{"formula": "ZnGexSi1−xAs2 (x = 0.357)", "sg": "I-42d", "case": "configurationally random alloy", "xc": "r²SCAN", "E_mix [meV/atom]": 0.9, "ΔH_mix/[x(1 − x)] [eV per shared site]": 0.016, "ρ [g/cc]": 4.93, "V/V_Vegard − 1 [%]": 0.0}
{"formula": "orthorhombic Mg2GeS4", "sg": "Pnma", "case": "aluminum dopant on a germanium site", "xc": "r2SCAN with HSE06 band edges", "number of unpaired electrons in the +1 charge state": 0.00, "number of unpaired electrons in the 0 charge state": 1, "number of unpaired electrons in the -1 charge state": 0.00}
{"formula": "4H-SiC", "case": "complex of a gallium dopant on a silicon site and interstitial hydrogen", "xc": "HSE", "remark": "shallow levels aren't counted", "highest stable q [e]": 0, "lowest stable charge state [e]": -2}
{"formula": "Th3P4-type La3Se4", "xc": "r2SCAN+rVV10", "formation enthalpy [eV/atom]": -2.3, "measured": "formation enthalpy -1340 kJ/mol, or -1.984 eV/atom (298 K)"}